Task: estimate the rigid-ion Morse (force field) result for Ge2 Mg1 O6 Zn1 [R3].
Answer: lowest ω_opt(Γ) (< 0 if imaginary) 168.9 cm⁻¹

Q: What does DFT (PBE) give for Ta3CrO8 [Immm] (on the lattice of V3CrO8)?
A: The net magnetization is 0.2 Bohr magnetons per atom.

Q: What does HSE06@PBE give for Cd1 O3 Zn2 [Imm2]?
A: The calculated smallest direct gap is 1.662 eV.

Q: What does DFT (r2SCAN) give for Hf1 O6 Sr2 Ti1 [Amm2] (-1.2% [100] uniaxial strain)?
A: The orientationally averaged effective hole mass (harmonic average) is 1.325 m_0, the elastic strain energy is 1.782 meV atom⁻¹ and the uniaxial stress (tension positive) is -3.508 GPa.

Q: What does RPBE give for rock-salt YS [Fm-3m]?
A: The volume per atom is 22 Å3/atom.
In the lab, YS (Fm-3m) shows a volume of 20.65 Å³/atom (diffraction).

Task: estimate the DFT (PBE) result for NbSiC2 [P63mc] (on the lattice of TiSiC2).
Answer: density of states within about 0.2 eV of the Fermi energy 0.371 states/eV per atom

Q: What does DFT-LDA give for Bi1 I1 Se1 [Pnma] (uniaxial strain ∥ [010]: +1.6%, transverse dimensions constant)?
A: The m_e* is 0.25 m_0.

Q: What does DFT (PBE) give for rock-salt VN [Fm-3m]?
A: The bulk elastic modulus is 314 GPa.
Experimentally, VN (B1, Fm-3m) has a bulk modulus of 268 GPa (film on MgO substrate).